tetragonal MgCd4O5 (100) surface (I-4), 7.8 Å thick by HSE03 => calculated smallest direct gap 0.963 eV
tetragonal IrRh2Zn (I-4m2) by PET-OMAD-S (machine-learned potential) => shear modulus (Hill average) 124.6 GPa, Young's modulus (Hill average) 318.5 GPa, elastic constant C11 362.3 GPa, elastic constant C12 184.8 GPa, elastic constant C13 179.1 GPa, elastic constant C33 344.0 GPa
CaMgSb2, (100) film, about 9 Å thick ({100} on the underlying tetragonal axes) by LDA => ionization energy 3.90 eV
In2Ga4PAs5 (P3m1) by r²SCAN => lattice constant a 4.074 Å, lattice constant c 20.20 Å
hexagonal SrCuBi (P-6m2), Bi-site Te, on 1 of 8 sublattice sites by SG4 => substitution energy -0.90 eV
Na2ScSbTe4 (P2/m), Pb substituting for Sb, 1 in 4 by HSE => calculated widest gap near the Fermi level 1.456 eV, calculated gap between filled and empty levels 0.000 eV
In3Al5PAs7 (Pm), neutral Al-on-As antisite (site 7 of 7), 32-atom cell, from the pure elements by HSE (remark: doubtful: it includes the strain energy of another functional's geometry) => formation energy 3.73 eV
tetragonal Mg2Ru2P (P4/mbm) by PET-OMAD-S (machine-learned potential) (remark: without LO-TO splitting) => highest zone-center phonon frequency 448 cm-1
tetragonal Nb5Mo (110) surface (P4/mmm), 6.9 Å thick by r2SCAN+SOC => surface energy 2.40 J/m2
rhombohedral Mg2GaAl3O8 (R3m), O-site P (next to 3 Al and 1 Mg), on 1 of 32 sublattice sites by vdW-DF2 (remark: doubtful: it includes the strain energy of another functional's geometry) => substitution energy 9.04 eV
monoclinic BaSrMg10Ni4 (C2/m) by SCAN+rVV10 => density of states within about 0.4 eV of the Fermi level 0.559 states/eV per atom
tetragonal FeRh2Al3 (P4/mmm) by HSE => density of states within about 0.2 eV of the Fermi level 0.191 states/eV per atom
tetragonal YTaO4 (I41/amd) by MACE-MPA-0 (machine-learned potential) => bulk modulus 130 GPa
rhombohedral KIrSe2 (11-20) surface (R-3m), 5.8 Å thick by GGA-PBEsol => surface energy 0.82 J/m2
trigonal Mn2Ga2Sn (0001) surface (P-3m1), 9.9 Å thick by vdW-DF-C09 => net magnetic moment 1.00 μB/atom
monoclinic LaVO4 (P21/c), vanadium-site In, on 1 of 4 sublattice sites by LDA (remark: doubtful: the run may have ended in a false, metastable or unconverged electronic or spin state) => net spin moment of the cell 0.000 μB, largest spin moment on one atom 0.000 μB
monoclinic Pb2Ti4O9F2 (C2/m), neutral O vacancy defect (site 3 of 5), 34-site supercell by r²SCAN => mean outward shift of the defect site's first shell of neighbours 0.397 Å, largest shift of a host atom 0.560 Å
tetragonal TiRu2Al (P4/mmm), neutral Al-on-Ti antisite defect, 32-atom cell, μ_i = μ_i(pure element) by r2SCAN+rVV10 (remark: doubtful: it includes the strain energy of another functional's geometry) => formation energy 0.20 eV
hexagonal FeB4 (P63/mmc) by PET-OMat-S (machine-learned potential) => volume 7.1 Å³/atom; vs measured: FeB4 (Pnnm): volume = 7.28 Å³/atom (diffraction)
monoclinic LaNbO4, La-site Sr, on 1 of 4 sublattice sites by HSE => calculated widest gap near the Fermi level 5.352 eV, calculated gap between filled and empty levels 0.000 eV, net spin moment of the cell 1 μB, largest spin moment on one atom 0.111 μB; vs measured: undoped LaNbO4 (monoclinic fergusonite, C2/c): band gap = 4.35 eV (powder, UV-vis diffuse reflectance)
monoclinic MgCd2ZnO4 (Cm), Mg-site Al (site 1 of 2), on 1 of 4 sublattice sites by r²SCAN => substitution energy -1.11 eV
hexagonal Cr3Fe3GeAs2 (10-10) surface (P-62m), 10.2 Å thick by HSE (remark: doubtful) => work function 4.20 eV
monoclinic Ag11AuSn4 (Pm), close dopant pair by GGA-PBEsol (remark: doubtful) => density of states within about 0.4 eV of the Fermi level 0.288 states/eV per atom
trigonal YSc2Al3N6 (P-3m1), Sc-site Cd, on 1 of 8 sublattice sites by r²SCAN => lattice constant a 3.081 Å, lattice constant c 15.19 Å, mean distance from the doped site to its 6 nearest neighbours 2.313 Å, change in volume per atom 0.662 %